| compound | space group | case | functional | remark | result | observed |
|---|---|---|---|---|---|---|
| PdSeTe | P3m1 | - | vdW-DF-C09 | - | density of states within about 0.2 eV of the Fermi level 0.441 states/eV per atom; mean Fermi velocity 6.356 10⁵ m/s | - |
| MnFePtNi9 | P3m1 | (0001) biaxial strain, ε = -0.8% | PBEsol | - | volume 11.0 Å³/atom | - |
| PtNi3GeSi3 | Pm | uniaxially strained by +1% along [100] | r2SCAN | - | volume 13.1 Å³/atom | - |
| In6AsSb5 | P-4m2 | - | PBE | - | formation energy -0.13 eV/atom | - |
| marcasite FeS2 | Pnnm | - | PET-OMat-S (machine-learned potential) | - | volume 13.6 Å³/atom | volume 13.61 Å³/atom (diffraction) |
| ordered GaP0.5Sb0.25As0.25 | Cm | - | PBE0@PBE | - | computed smallest direct gap 1.478 eV | - |
| ordered Ge0.5Si0.5O2 | Cc | - | PBEsol | doubtful | hole mass (harmonic mean over directions) 3.507 m_e | - |
| Ca2BiTaO6 | I4/m | - | HSE06@PBE | - | computed smallest direct gap 3.616 eV | - |
| LiRhO2 | Fd-3m | - | PBE | without LO-TO splitting | highest zone-center phonon 506 cm-1 | - |
| dhcp silver | - | (0001) biaxial strain, ε = +2.4% | vdW-DF-cx | - | volume 17.5 Å³/atom | unstrained Ag (P63/mmc): volume 18.04 Å³/atom (diffraction) |
| tungsten trisulfide | P4/ncc | - | PBEsol | - | volume 24.1 Å³/atom | - |
| NaBeAs | F-43m | - | AM05 | doubtful | lowest optical phonon at the zone centre (negative if imaginary) 248.0 cm⁻¹ | - |
| MnFe2Pd4Pt5 | Pmm2 | - | SevenNet-l3i5 (machine-learned potential) | - | bulk modulus 212 GPa | - |
| LaScB2Te6 | R-3 | - | r2SCAN | doubtful | electron effective mass 0.79 m_e | - |
| defect chalcopyrite cadmium gallium telluride | - | - | PBE0 | - | computed band gap 2.40 eV | - |
| Fe2Ni2O | Cmmm | +0.75% uniaxial strain along [001] | PBE | - | density of states within about 0.2 eV of the Fermi level 0.648 states/eV per atom; spin polarisation near the Fermi level -61.90 %; largest spin moment on one atom 2.936 μB | - |